Computed values

LaY3GePTe2 (Pm, monoclinic); DFT (PBEsol); volume 27 Å3/atom
Sr4ZnCdBi4 (Cm, monoclinic), +3.6% biaxial strain in the (001) plane; PBE0; volume 36 Å3/atom
TaNbCu3Al3 (P4mm); DFT-LDA; volume 14 Å3/atom
Al3NP2 (Imm2, orthorhombic); DFT (PBEsol); volume 16 Å3/atom
CaZnSi (C2/m, monoclinic); r²SCAN+SOC; volume 20 Å3/atom
Ba3La (I4/mmm); rMS-RPBEl; volume 57 Å3/atom
GaAl3N4 (P3m1, trigonal), at 5 GPa; DFT-LDA; volume 10 Å3/atom
WNi (Cmcm, orthorhombic); r2SCAN meta-GGA; volume 13 Å3/atom
RbNaZn2P2 (P4mm, tetragonal); DFT (PBEsol); volume 22 Å3/atom
MgZn3S3Te (P3m1, trigonal); BEEF-vdW; volume 23 Å3/atom
Te (R-3), at 0.5 GPa; r2SCAN meta-GGA; volume 36 Å3/atom; vs experiment: Te (P3121) at ambient pressure: volume 34.00 Å³/atom (diffraction)
As2SeSCl2 (Pm, monoclinic); vdW-DF3-opt2; volume 24 Å3/atom